Simulation summary

Q: What does DFT-PBEsol give for NbNiGe (P4/nmm, no. 129)?
A: The mean atomic volume is 14.0 Å³/atom.

Task: estimate the MACE-MPA-0 (machine-learned potential) result for Pb2CdSnSe4 (R3m).
Answer: mean atomic volume 27.8 Å³/atom

Task: estimate the vdW-DF-C09 result for BaPdGe3 (I4mm, no. 107).
Answer: mean atomic volume 21.7 Å³/atom

Q: What does DFT-r2SCAN give for TaPSe (Immm)?
A: The mean atomic volume is 17.5 Å³/atom.

Task: estimate the rVV10 result for AgH4MoNS4 (I-4, no. 82).
Answer: mean atomic volume 16.7 Å³/atom

Q: What does DFT (LDA) give for α-AgGaO2 (R-3m, no. 166) (+2% uniaxial strain along [11-20])?
A: The mean atomic volume is 11.7 Å³/atom.
As measured, unstrained AgGaO2 (Pna21) has a volume of 13.59 Å³/atom (293 K, diffraction).

Task: estimate the DFT (LDA) result for Mg2HgBN3 (P6_3/mmc, no. 194).
Answer: mean atomic volume 13.8 Å³/atom

Task: estimate the DFT (LDA) result for chalcopyrite ZnGeN2 (-1% biaxial strain in the (001) plane).
Answer: mean atomic volume 11.0 Å³/atom
Experimentally, unstrained ZnGeN2 (Pna21) has a volume of 11.40 Å³/atom (diffraction).

Task: estimate the DFT-r2SCAN result for Ca6S5Se (C2/m).
Answer: mean atomic volume 23.6 Å³/atom

Q: What does CHGNet 0.3.0 (machine-learned potential) give for YGaCO (R-3m, no. 166)?
A: The mean atomic volume is 14.1 Å³/atom.

Q: What does PET-OMat-S (machine-learned potential) give for Ga3GeCN3 (Pm, no. 6)?
A: The mean atomic volume is 11.9 Å³/atom.

Task: estimate the AM05 result for TaNb2W3 (P4/mmm).
Answer: mean atomic volume 16.4 Å³/atom

Task: estimate the DFT-PBEsol result for alpha-Ti (P63/mmc) (-1.6% uniaxial strain along [1-100]).
Answer: mean atomic volume 16.6 Å³/atom
Measurements on unstrained Ti (P63/mmc) find a volume of 17.66 Å³/atom (diffraction).

Task: estimate the MACE-MPA-0 (machine-learned potential) result for GaNbO4 (F-43m, no. 216).
Answer: mean atomic volume 26.0 Å³/atom
Experiment gives GaNbO4 (C2) a volume of 12.59 Å³/atom (diffraction).

Task: estimate the GFN1-xTB (tight binding) result for Ga2Al4P3As3 (P3m1, no. 156).
Answer: mean atomic volume 21.9 Å³/atom

Task: estimate the DFT-PBEsol result for Rb2LiIrO6 (Fm-3m, no. 225).
Answer: mean atomic volume 13.6 Å³/atom

Q: What does DFT-r2SCAN give for YScIrNi (F-43m, no. 216)?
A: The mean atomic volume is 17.9 Å³/atom.

Task: estimate the SG4 result for TiNb3 (P4/mmm, no. 123).
Answer: mean atomic volume 17.2 Å³/atom

Q: What does DFT-HSE06 give for Sc2AlF9 (P-3m1) (-2.4% biaxial strain in the (0001) plane)?
A: The mean atomic volume is 14.5 Å³/atom.

Task: estimate the r2SCAN+SOC result for AlZrZn2 (P4/mmm, no. 123).
Answer: mean atomic volume 16.5 Å³/atom

Task: estimate the HSEsol result for Zr2C (P-3m1, no. 164).
Answer: mean atomic volume 17.0 Å³/atom

Task: estimate the SOGGA result for In5GaAs2Sb4 (C2, no. 5) (+4.5% biaxial strain in the (001) plane).
Answer: mean atomic volume 32.4 Å³/atom

Q: What does rVV10 give for ordered Zr0.5Ti0.5Te2Br2 (C2, no. 5)?
A: The mean atomic volume is 30.4 Å³/atom.

Task: estimate the TM result for BeHg3S4 (P-43m, no. 215).
Answer: mean atomic volume 22.3 Å³/atom